Compound & Space group & Case & Method & Result & expt. \\
\hline
CaMgSe2 & No. 166 & - & r2SCANh & formation energy from the elements -1.9 eV atom⁻¹ & - \\
CaPt5Zn2 & No. 139 & - & r²SCAN & shear modulus 57 GPa; tensile modulus 153 GPa & - \\
NaZnP & No. 129 & - & r2SCANh & calculated min. direct gap 1.75 eV; D_calc 3.55 g/cm^3; energy relative to the most stable decomposition products 16 meV atom⁻¹ & - \\
BaPtS & No. 194 & - & r²SCAN & formation energy from the elements -1.3 eV atom⁻¹ & - \\
SrEuPt2P2 & No. 164 & - & r²SCAN & net spin moment 1.1 μ_B/atom & - \\
Zr2MoRe3 & No. 194 & - & GGA-PBE & net spin moment 0.0 μ_B/atom & - \\
RbLi2ScF6 & No. 167 & - & r²SCAN & volume 15 A^3/atom & - \\
LaAl2Si2 & No. 164 & - & GGA-PBE & D_calc 3.78 g/cm^3; energy relative to the most stable decomposition products -1 meV atom⁻¹; atomisation energy per atom 4.46 eV atom⁻¹; density of states at the Fermi level 0.39 per eV per atom & - \\
AgCo2SeCl3 & No. 115 & - & r²SCAN & maximum spin polarization of the current over all directions 0.0 %; maximum altermagnetic spin splitting 0.00 eV; average altermagnetic spin splitting 0.000 eV; energy by which the lowest altermagnetic ordering is favored over its best non-AM competitor -24.6 meV per magnetic atom & - \\
CeIr4B4 & No. 86 & - & r²SCAN & formation energy from the elements -0.6 eV atom⁻¹ & - \\
Po2S3 & No. 62 & - & r2SCAN+rVV10 & net spin moment 0.0 μ_B/atom & - \\
Fe2O3 & No. 15 & transition: Curie & r2SCAN+U linear response & T_C^MFA (linear response) 1032 K; Weiss temperature from linear-response exchange parameters -1008 K & Fe2O3 (α, R-3c): Curie-Weiss temperature = -2940 K (from susceptibility well above the Néel temperature) \\
Zr5Pb3Se & No. 193 & - & r²SCAN & bulk modulus B 110 GPa & - \\
half-Heusler MgAgAs & - & - & r²SCAN & formation energy from the elements -0.3 eV atom⁻¹ & - \\
MnFe2O4 & Imma & element: Mn & PBEsol+U+V (U and V by linear response) & energy gap at the PBEsol+U+V level 1.66 eV & MnFe2O4 (Fd-3m): optical gap = 1.5 eV (nanostructure, 6 nm, diffuse reflectance) \\
LiEuF3 & No. 167 & - & r2SCAN+U, with Eu²⁺ and U = 5 eV & position of the lowest unoccupied 4f level (r2SCAN+U) 14.8 eV; energy position of the topmost occupied 4f state from r²SCAN+U 3.9 eV & - \\
CsMnSb & No. 129 & - & r2SCAN+rVV10 & net spin moment 0.0 μ_B/atom & - \\
CsThI2Cl3 & No. 74 & - & r²SCAN & volume 47 A^3/atom & - \\
CeNi2 & No. 227 & - & r²SCAN & D_calc 9.47 g/cm^3; energy relative to the most stable decomposition products 35 meV atom⁻¹; atomisation energy per atom 4.74 eV atom⁻¹; density of states at the Fermi level 1.44 per eV per atom & - \\
Lu3Ta2N6 & No. 139 & - & r²SCAN & formation energy from the elements -1.5 eV atom⁻¹ & - \\
Gd3PdAl5 & No. 189 & - & the learned potential PET-OMATPES, at its own relaxed structure and not DFT's & volume after relaxation with a machine learning potential 20.95 A^3/atom; MLIP formation energy (MLIP-relaxed structures) -0.644 eV atom⁻¹; MLIP energy above competing phases (MLIP-relaxed structures) 33 meV atom⁻¹ & - \\
K2FeGeTe4 & I-42m & - & r²SCAN & volume 33 A^3/atom & - \\
Zn4TlAs3 & No. 166 & - & r2SCAN+rVV10 & calculated E_g 0.0 eV & - \\
La2Co2O5 & No. 26 & - & r²SCAN & maximum local magnetic moment 2.36 Bohr magnetons; J_s 0.00 T & - \\